DFT results

formula	symmetry	system	method	remark	result	lab value
monoclinic TiZr2HfO8	#6	-1.2% equibiaxial strain in (001)	PBEsol	-	harmonic mean of the directional hole effective masses 1.596 mₑ; strain energy E_s 2.827 meV per atom; ⟨σ_∥⟩ (tension positive) -3.126 GPa	-
cubic HfCaO3	-	-	PBEsol	-	crystallographic density D_x 6.604 g/cm³; average nearest-neighbor distance 2.199 angstrom; lattice constant a 4.062 angstrom; average distance from the Hf site to its 6 nearest neighbors 2.031 angstrom	-
Ba2AlTaO6	P4/mmm	-1% biaxial strain in the (100) plane	PBEsol	-	strain energy E_s 3.035 meV per atom; ⟨σ_∥⟩ (tension positive) -3.532 GPa	-
InAlSb2	P3m1	+0.75% uniaxial strain along [11-20]	r2SCAN	-	mean strain normal to the load axis -0.187 %	-
hexagonal YAgO2	#194	-1.5% equibiaxial strain in (11-20)	PBEsol	-	strain energy E_s 5.906 meV per atom; ⟨σ_∥⟩ (tension positive) -3.796 GPa	-
cubic perovskite SnKI3	#221	lattice fixed to that of RbSnI3	GW (G₀W₀@PBE)	-	calculated VBM–CBM gap 0.86 eV	-
Sn2AsBr	Amm2	at 2 GPa	rVV10	-	lattice constant a 4.253 angstrom; unit cell dimension b 4.349 angstrom; length of lattice vector c 11.91 angstrom; crystallographic density D_x 5.914 g/cm³; average nearest-neighbor distance 2.855 angstrom; distance from tin to the closest atom in its first coordination shell 2.654 angstrom	-
cubic PbTiO3	Pm-3m	started as Pmmm	LDA	-	Debye temperature derived from elastic moduli 512.9 K	PbTiO3 (P4mm): Debye temperature 337 K (polycrystal, calorimetric, specific heat)
orthorhombic ordered GaP0.5Sb0.5	#25	-	WC	doubtful: it includes the strain energy of another functional's geometry	ΔH_f -0.20 eV per atom	-
YSc7N8	Cmmm	-	SevenNet-0 (machine-learned potential)	-	minimum optical phonon frequency ω_min at the Γ point (imaginary modes negative) 161.8 1/cm	-
ZrWTi2N4	P-3m1	-	PBEsol	-	volume 10.3 A^3/atom	-
CuFe2Se4	Fd-3m	-	HSE03	-	highest spin moment of any atom 1.147 μB	-